DFT results

trigonal ordered Cd0.5Hg0.5Se in No. 156, -1.5% uniaxial deformation along [1-100] | PET-OMat-S (machine-learned potential) | V/N 30.2 A^3/atom
cubic Hg3Bi2 in No. 224 | DFT (PBE) | V/N 36.0 A^3/atom
orthorhombic ordered Cd0.25Hg0.75S0.25Te0.75 in No. 25 | DFT-LDA | V/N 31.3 A^3/atom
hexagonal Co4AlSi in No. 187 | DFT (PBEsol) (remark: doubtful) | V/N 10.6 A^3/atom
orthorhombic KScZr2O6 in No. 38 | r2SCAN meta-GGA | V/N 14.1 A^3/atom
monoclinic InGaAlN3 in No. 9 | SevenNet-0+D3(BJ) (machine-learned potential) | V/N 12.3 A^3/atom
orthorhombic Al2Pd3 in No. 69 | DFT (PBE) (remark: doubtful: it relaxed to a cell whose proportions differ from the given one's by over 8%) | V/N 14.7 A^3/atom
rhombohedral MoReS4 in No. 160, 3 GPa | optB88-vdW | V/N 17.4 A^3/atom
w-boron nitride, +2% uniaxial deformation along [11-20] | PET-OMAD-S (machine-learned potential) | V/N 6.0 A^3/atom; vs experiment: unstrained BN (F-43m): volume = 5.91 Å³/atom (diffraction)
orthorhombic In4Ga2As3Sb3 in No. 38, 4.5 GPa | DFT (PBEsol) | V/N 22.1 A^3/atom
AlBN2 in Cm, +1.6% biaxial strain in the (100) plane | DFT (PBEsol) | V/N 9.2 A^3/atom
orthorhombic MgHf2O5 in No. 63 | r2SCAN meta-GGA | V/N 13.1 A^3/atom
1:2 ordered perovskite barium magnesium niobate, 7.5 GPa | r2SCAN meta-GGA | V/N 13.1 A^3/atom; vs experiment: Ba3MgNb2O9 (P-3m1) at ambient pressure: volume = 13.64 Å³/atom (diffraction)
tetragonal Cu2PbGeS4 in No. 82, under biaxial strain of +2.4% in the (001) plane | DFT (PBEsol) | V/N 21.4 A^3/atom
hexagonal Cu6Ir3Pt in No. 187 | PET-OMAD-S (machine-learned potential) | V/N 12.9 A^3/atom
Ca6SnGeO2 in P4/mmm, +1.2% biaxial strain in the (001) plane | SevenNet-l3i5 (machine-learned potential) | V/N 22.4 A^3/atom